First-principles data

[r2SCAN+SOC] Nb8Sn3AuC4 [Imm2], at 3 GPa: mean atomic volume = 15.4 Å³/atom
[r2SCAN] Co₄Mn₂SiGe [P4/mmm], ε_biax = +2% in the (001) plane: mean atomic volume = 11.4 Å³/atom
[PBEsol] AgScSrSSe₂ [Cmcm]: mean atomic volume = 22.1 Å³/atom
[r2SCAN] TiZrN₂ [C2], ε_biax = -3% in the (010) plane: mean atomic volume = 10.4 Å³/atom
[PET-OMAD-S (machine-learned potential)] Mo₂VTi₂ [R3̄m], pressure: 4 GPa: mean atomic volume = 14.6 Å³/atom
[PBEsol] PVO4 [Cmcm]: mean atomic volume = 10.2 Å³/atom; vs measured: volume 10.65 Å³/atom (diffraction)
[MS-PBEl] InSbTe₂ [C2/m]: mean atomic volume = 37.9 Å³/atom
[r2SCAN] Ag4SeS [R-3m]: mean atomic volume = 20.1 Å³/atom
[r2SCAN] inverse perovskite InTi₃N, under uniaxial strain of -2.4% in the [001] direction: mean atomic volume = 14.7 Å³/atom
[PET-OMat-S (machine-learned potential)] CrLiTe₂ [R3̄m]: mean atomic volume = 29.0 Å³/atom
[r2SCAN+SOC] Pt₆CaB₂ [P6/mmm], pressure: 1.5 GPa: mean atomic volume = 16.1 Å³/atom
[HISS] chalcopyrite-type SnZnSb₂, under uniaxial strain of +1.6% in the [110] direction: mean atomic volume = 31.4 Å³/atom
[HSE06+D3(BJ)] C12H8AgN5O3 [C2], at 3 GPa: mean atomic volume = 9.5 Å³/atom; vs measured: C12H8AgN5O3 (C2) at ambient pressure: volume 11.46 Å³/atom (293 K, diffraction)
[PBEsol] In₄NiPd₂ [R3̄m]: mean atomic volume = 19.8 Å³/atom
[PBEsol] AlTlCs₂Cl₆ [Fm3̄m], ε_biax = +0.75% in the (111) plane: mean atomic volume = 30.3 Å³/atom
[r2SCAN] CoHfSi [Pnma], ε_biax = +1% in the (010) plane: mean atomic volume = 14.3 Å³/atom
[PET-OMat-S (machine-learned potential)] Cd₅MgSe₂Te₄ [P3m1]: mean atomic volume = 33.8 Å³/atom
[r2SCAN] Ge₅Si₇C₄ [Pm], pressure: 15 GPa: mean atomic volume = 14.0 Å³/atom
[LDA] Hf5CoZn4 [P4/mmm]: mean atomic volume = 16.3 Å³/atom
[HISS] PbBePSb [Cc]: mean atomic volume = 24.2 Å³/atom
[r2SCAN] TiPd [P4/mmm]: mean atomic volume = 15.7 Å³/atom; vs measured: TiPd (Pm-3m): volume 16.08 Å³/atom (diffraction)
[BLYP] CrVO4-type VInO₄, pressure: 10 GPa: mean atomic volume = 13.0 Å³/atom; vs measured: VInO4 (Cmcm) at ambient pressure: volume 13.53 Å³/atom (diffraction)
[r2SCAN] Ga2Al4P3Sb3 [Pmm2]: mean atomic volume = 24.6 Å³/atom
[r2SCAN] gahnite (Al₂ZnO₄), ε_biax = +3.6% in the (111) plane: mean atomic volume = 9.9 Å³/atom; vs measured: unstrained Al2ZnO4 (Fd-3m): volume 9.46 Å³/atom (diffraction)